[DFT-PBE] CsBSe3(001) slab [P21/c, monoclinic], t_film = 11.8 Å: calculated Eg^dir = 1.568 eV
[HSE03] MgZn3O4(11-20) slab [P3m1, trigonal], t_film = 8.1 Å: calculated Eg^dir = 3.071 eV; vs experimental value: Mg0.25Zn0.75O (alloy, wurtzite, P63mc): band gap 3.8 eV (film, 300 K, optical absorption)
[LAK] cubic Ag2O [Pn-3m], (111) surface, 8.3 Å film: calculated Eg^dir = 0.737 eV; vs experimental value: bulk Ag2O (Pn-3m): band gap 1.2 eV (300 K)
[HSE06@PBE] CuPt-ordered Ga2PAs(11-20) slab, t_film = 3.9 Å: calculated Eg^dir = 2.632 eV; vs experimental value: GaP0.5As0.5 (alloy, F-43m): smallest direct gap 2.04 eV (polycrystal, 1e+17 carriers per cm³, 300 K, electroreflectance)
[hybrid DFT (HSE06)] Bi2Te3 (bismuth(III) telluride) [R-3m, rhombohedral], atomically thin sheet, thickness of 2 layers: calculated Eg^dir = 0.896 eV; vs experimental value: bulk Bi2Te3 (R-3m): smallest direct gap 0.18 eV
[HSE06@PBE] ZnSnBr6 [R3, rhombohedral], atomically thin sheet, thickness of 2 layers: calculated Eg^dir = 3.034 eV
[HSE06@PBE] AlTaO4 (aluminium tantalate) [P2/c, monoclinic], (001) face, t_film = 9.8 Å: calculated Eg^dir = 4.884 eV
[PBEsol+D3(BJ)] Al2PAs(11-20) slab [R3m, rhombohedral], t_film = 17.7 Å: calculated Eg^dir = 1.348 eV
[DFT-PBE] AgBiSCl2 [Cmcm, orthorhombic]: calculated Eg^dir = 0.881 eV
[HSE06@PBE] Ga3Se2S [Cm, monoclinic], atomically thin sheet, 1-layer slab: calculated Eg^dir = 3.093 eV
[hybrid DFT (HSE06)] RuAsP [Pmn21, orthorhombic]: calculated Eg^dir = 1.539 eV
[DFT-PBE] AlH3 (aluminium hydride) [R-3c, rhombohedral], (11-20) face, t_film = 11.2 Å: calculated Eg^dir = 2.116 eV; vs experimental value: bulk AlH3 (R-3c): optical gap 3.72 eV (powder, UV-vis diffuse reflectance absorption edge)